Calculated properties

Sc2GaAlN4 (I-4); GAM; calculated maximum gap around the Fermi energy: 2.876 eV; calculated HOMO-LUMO energy gap ΔEHL: 2.876 eV
2H-YCuO2 (P63/mmc), Pb substituting for Y, 1 in 8; HSE06; calculated maximum gap around the Fermi energy: 2.959 eV; calculated HOMO-LUMO energy gap ΔEHL: 0.000 eV [experimental value: undoped YCuO2 (phase not stated): optical gap 3.5 eV]
RbAgO2 (Pmmm), neutral native Ag interstitial, 32-atom cell; r2SCAN; calculated maximum gap around the Fermi energy: 0.564 eV; calculated HOMO-LUMO energy gap ΔEHL: 0.000 eV
CdGe2O5 (P-1), Au-on-Cd substitution, 1 in 4; HSE12; calculated maximum gap around the Fermi energy: 2.902 eV; calculated HOMO-LUMO energy gap ΔEHL: 2.902 eV; M_tot per cell: 1 μ_B; max. atomic spin moment ms: 0.588 μ_B
In2GaAl3Sb6 (P1), neutral In vacancy, 36-atom cell; BEEF-vdW; calculated maximum gap around the Fermi energy: 0.501 eV; calculated HOMO-LUMO energy gap ΔEHL: 0.000 eV
La2ZnO4 (C2/m), S-on-O substitution (site 4 of 4), 6.25% S; MS0; calculated maximum gap around the Fermi energy: 3.492 eV; calculated HOMO-LUMO energy gap ΔEHL: 3.492 eV
InGaAl2P4 (P-4m2); HISS; calculated maximum gap around the Fermi energy: 2.515 eV; calculated HOMO-LUMO energy gap ΔEHL: 2.515 eV
Ca2BiSbO6 (R-3); PBEsol; calculated maximum gap around the Fermi energy: 2.563 eV; calculated HOMO-LUMO energy gap ΔEHL: 2.563 eV
KH2N (P21212), neutral H monovacancy, 32-atom cell; HLE17; calculated maximum gap around the Fermi energy: 2.203 eV; calculated HOMO-LUMO energy gap ΔEHL: 2.203 eV
Be2Zn4SSe5 (P3m1), neutral S antisite on the Se site (site 5 of 5), 48-atom cell; HSE06; calculated maximum gap around the Fermi energy: 2.846 eV; calculated HOMO-LUMO energy gap ΔEHL: 2.846 eV
Cs3H2F (I4/mmm); r2SCAN; calculated maximum gap around the Fermi energy: 2.984 eV; calculated HOMO-LUMO energy gap ΔEHL: 2.984 eV
α-molybdenum(VI) oxide; HISS; calculated maximum gap around the Fermi energy: 3.659 eV; calculated HOMO-LUMO energy gap ΔEHL: 3.659 eV [experimental value: band gap 2.9 eV (direct)]
Rb2CaZn2S4 (C2/m), neutral native Rb interstitial, 36-atom cell; PBEsol; calculated maximum gap around the Fermi energy: 2.406 eV; calculated HOMO-LUMO energy gap ΔEHL: 0.000 eV
MgSc2SnO6 (R3); PBEsol; calculated maximum gap around the Fermi energy: 3.771 eV; calculated HOMO-LUMO energy gap ΔEHL: 3.771 eV
Al7P2As5 (I-4m2); r2SCAN; calculated maximum gap around the Fermi energy: 1.786 eV; calculated HOMO-LUMO energy gap ΔEHL: 1.786 eV
post-perovskite MgGeO3 (Cmcm); revPBE0; calculated maximum gap around the Fermi energy: 5.542 eV; calculated HOMO-LUMO energy gap ΔEHL: 5.542 eV [experimental value: MgGeO3 (Pbca): optical gap 5.68 eV (polycrystal, 295 K, diffuse reflectance)]